Simulation summary

Crystal & Space group & System & Method & Remark & Result & experimental value \\
\hline
Sr2Nb5O9 & P4/mmm & temperature: 300 & self-consistent phonons (a learned potential corrected by r2SCAN, on DFT's structure as the potential relaxed it when warm) & - & lowest static mode wavenumber in the superlattice at 300 K from SCPH using an r2SCAN-corrected machine-learned force field 39 cm^-1; static frequency of the softest cell-doubling mode at 300 K (SCPH, r2SCAN-corrected potential) 39 cm^-1; lowest static optical phonon frequency at Γ (SCPH, r²SCAN-corrected potential, 300 K) 71 cm^-1; anharmonicity score σ^A with quantum zero-point fluctuations at 300 K from SCPH using an r2SCAN-corrected machine-learned potential 0.19; SCPH atomic volume at 300 K using an r2SCAN-corrected potential 13.07 Å³/atom; SCPH phonon free energy at 300 K using a machine-learned potential corrected to r2SCAN 26.8 meV atom⁻¹ & volume = 12.90 Å³/atom (293 K, diffraction) \\
monoclinic CuSb$_3$Sc$_2$ & P2$_1$/m & spin-paired calculation & r2SCAN+rVV10 & - & formation enthalpy -0.61 eV atom⁻¹ & - \\
rhombohedral I$_3$RhTe$_6$ & R$\bar{3}$c & - & r2SCAN's bands fitted to HSE06's (with spin-orbit coupling) & - & E$_{CBM}$ − E$_{VBM}$ of the bands used (HSE06+SOC) 1.29 eV & - \\
monoclinic LaNb$_3$O$_9$ & P2$_1$/m & - & HSE06 & - & formation enthalpy -2.91 eV atom⁻¹ & - \\
Sc3CrO6 & R-3 & - & r²SCAN & - & bulk elastic modulus 192 GPa & - \\
tetragonal Mo$_7$V & P4/mmm & - & r²SCAN & - & formation enthalpy -0.06 eV atom⁻¹ & - \\
tetragonal AlCuGeS$_4$ & I$\bar{4}$ & - & Meep, on r2SCAN+rVV10 with the gap of HSE06 & - & WGP ER (λ = 365 nm) 11.6 dB; wire-grid polarizer transmittance at 365 nm 79 % & - \\
hexagonal AsCaRh$_6$Si$_3$ & P$\bar{6}$m2 & - & r2SCAN, Reuss's bound at 300 K & - & bulk modulus (Reuss bound) at 300 K calculated with r²SCAN 191.9 GPa & - \\
rhombohedral AlGaO$_2$ & R$\bar{3}$m & - & HSE06 & - & phonon thermal conductivity along a at 300 K from the BTE with HSE06 force constants 44.17 W/m·K; lattice thermal conductivity along the b axis at 300 K from the Boltzmann transport equation with HSE06 44.17 W/m·K; lattice part of the thermal conductivity parallel to c at 300 K (Boltzmann transport theory, HSE06 hybrid DFT) 23.37 W/m·K; thermal-conductivity-weighted median phonon mean free path at 300 K from HSE06 BTE calculations 40.4 nm; isotropic average of κ$_l$ at 300 K in the absence of isotopic disorder (HSE06 Boltzmann transport calculation) 37.73 W/m·K; fractional four-phonon scattering rate Γ$_4$/Γ$_{tot}$ of heat-carrying phonons at 300 K from the HSE06 Boltzmann transport equation (BTE) 15.5 % & - \\
hexagonal GeN$_2$Y$_3$ & P6$_3$/mmc & (21$\bar{3}$0) surface plane & r²SCAN & - & specific surface energy 1.32 J m-2 & - \\
orthorhombic Be$_2$N$_3$P & Cmc2$_1$ & - & HSE06 & - & calculated energy gap 6.32 eV & - \\
monoclinic O$_8$Te$_3$Zn$_2$ & C2/c & - & HSE06 & - & calculated energy gap 4.83 eV & band gap = 3.75 eV (single crystal, optical absorption) \\
rhombohedral GaPSi & R3m & - & r²SCAN & - & maximum directional lattice thermal conductivity at 300 K from the Boltzmann transport equation with r2SCAN 61.96 W/m·K & - \\
Mg4CdSe5 & R3m & - & HSE06 & - & calculated smallest direct gap 2.69 eV; calculated fundamental gap including spin–orbit effects 2.56 eV & - \\
Sr5Ge3 & I4/mcm & - & r²SCAN & - & degree of current spin polarization (negative when minority-spin dominated) 0.00 %; lowest plasma frequency ω$_p$ along any direction 0.61 eV; maximum plasma frequency over all directions 1.36 eV; resistivity × mean free path (ρλ) 97.2 10⁻¹⁶ Ω m²; product of bulk resistivity and mean free path along the most favourable axis 69.2 10⁻¹⁶ Ω m²; resistivity × electron MFP, worst axis 506.5 10⁻¹⁶ Ω m² & - \\
beta-INZr & - & - & HSE06 & - & calculated energy gap 1.45 eV & - \\
trigonal LiRh$_3$Tm$_2$ & P$\bar{3}$m1 & - & r²SCAN & - & width of the photon-energy interval showing hyperbolic behaviour 0.00 eV; C*$_{ab}$ 11; L* colour parameter 80.6; a* (CIE 1976 L*a*b*) -1; CIELAB b* 11; lowest plasma energy E$_p$ over electric-field directions 4.02 eV & - \\
BaSr2Mn2Si4O14 & C2 & - & r²SCAN & the magnetic order is undecided & maximum local moment m$_{max}$ 3.25 μB; saturation magnetisation μ_0M_s 0.32 T; lowest energy among non-FM spin configurations, referenced to FM 0.0 meV per magnetic atom & - \\
VSbO5 & C2/c & - & r2SCAN+U & - & volume 13.8 Å³/atom & - \\
MoSi & P213 & - & r²SCAN & - & volume 14.3 Å³/atom & - \\
monoclinic Se$_2$Y & C2/m & - & HSE06 & - & calculated smallest direct gap 2.19 eV & - \\
tetragonal MgSe$_5$Zn$_4$ & I$\bar{4}$ & temperature: 900, bands: hse06, carriers: electrons, doping: 19 & AMSET without the carriers' screening of phonons (r2SCAN's bands fitted to HSE06's, with spin-orbit coupling) & - & μ$_n$ at 900 K from AMSET 71 cm² V⁻¹ s⁻¹; AMSET-calculated n-type mobility at 900 K along the axis with the second-highest mobility 71 cm² V⁻¹ s⁻¹; relative contribution of polar optical phonons to electron scattering in the pure crystal at 900 K 95 %; intrinsic electron–polar-phonon scattering rate at 900 K 133.8 per ps; AMSET-calculated mobility at 900 K for an electron concentration of 10¹⁹ cm⁻³ 60 cm² V⁻¹ s⁻¹; electrical conductivity at an electron concentration of 10¹⁹ cm⁻³ and 900 K (AMSET) 95 S/cm & - \\
trigonal PtS$_2$ & P$\bar{3}$m1 & - & r²SCAN & - & electron-phonon coupling strength calculated with r2SCAN for 0.05 added electrons per atom 0.43; r2SCAN logarithmically averaged phonon energy ħω_log with 0.05 added electrons per atom 22.5 meV; r2SCAN-based critical temperature for superconductivity in anisotropic theory under n-type doping of 0.05 electrons per atom 1.5 K; r2SCAN superconducting transition temperature at a doping of 0.05 electrons per atom 1.4 K & - \\
Mg2ZnSeS2 & Cmc21 & - & r2SCAN+rVV10 & - & lattice thermal conductivity along the a axis at 300 K from the Boltzmann transport equation with r2SCAN 10.22 W/m·K; r2SCAN lattice thermal conductivity κ$_L$ in the b direction at 300 K from the phonon Boltzmann equation 10.46 W/m·K; c-axis phonon thermal conductivity κ$_{ph}$ at T = 300 K (Boltzmann transport equation, r²SCAN meta-GGA) 12.62 W/m·K; phonon MFP at 50% of cumulative κ$_L$ at 300 K from the Boltzmann transport equation with r2SCAN 118.9 nm; lattice contribution to the thermal conductivity at 300 K (directional average, single isotope per element, r2SCAN + BTE) 11.49 W/m·K; four-phonon scattering fraction for heat-carrying modes at 300 K from the Boltzmann transport equation with r2SCAN 9.7 % & - \\
orthorhombic Pd$_3$Ti$_2$ & Cmcm & - & r²SCAN & - & magnetization M 0.00 Bohr magnetons per atom & - \\
scheelite-type LuO$_4$V & I4$_1$/a & - & Boltzmann equation in r2SCAN & - & off-diagonal share of the lattice thermal conductivity at 300 K from r2SCAN Boltzmann transport 5.73 %; κ$_L$ anisotropy (max/min) at 300 K from the r²SCAN phonon BTE 1.24; lowest directional κ$_L$ at 300 K (r2SCAN, phonon BTE) 5.42 W/m·K; mean relative spectral width of the phonon modes at 300 K from Boltzmann transport theory at the r²SCAN level 1.81 %; κ$_l$,avg (300 K, phonon BTE, r2SCAN) 6.30 W/m·K; isotropically averaged lattice contribution to the thermal conductivity for a crystallite size of 20 nm at 300 K (DFT, r2SCAN) 2.92 W/m·K & LuO4V (I41/amd): thermal conductivity = 8 W/(m K) (single crystal, along c, undoped, approximate literature average) \\
orthorhombic Ir$_5$V & Cmmm & - & r²SCAN & - & formation enthalpy -0.35 eV atom⁻¹ & - \\
O$_2$Ti(B) & - & - & HSE06 & - & calculated smallest direct gap 4.58 eV & TiO2 (anatase, I41/amd): smallest direct gap = 3.5 eV \\
cubic AuNaSb & F$\bar{4}$3m & - & r²SCAN & - & magnetization M 0.00 Bohr magnetons per atom & - \\
tetragonal NbO$_4$Ru & I4$_1$md & - & r²SCAN & - & T$_{vis}$ (daylight, 10 nm thick film) 54 %; LSPR quality factor −ε′/ε″ (λ = 633 nm) 0.00; R at 633 nm 31 %; polarization-dependent reflectance difference (633 nm) 2 points; imaginary part of the interband dielectric function averaged over 800–2500 nm 7.6; mean absorption cross section per unit volume of a small sphere in water at wavelengths from 700 to 1350 nm 5.4 μm² per μm³ & - \\
orthorhombic MgNi$_2$O$_5$ & Cmcm & - & r²SCAN & - & formation enthalpy -1.22 eV atom⁻¹ & - \\
Cu2SnTeSe2 & Cmc21 & - & r2SCAN+rVV10 & - & density 5.98 g/cm³; formation energy with respect to competing phases 41 meV atom⁻¹; E$_{coh}$ 3.52 eV atom⁻¹ & - \\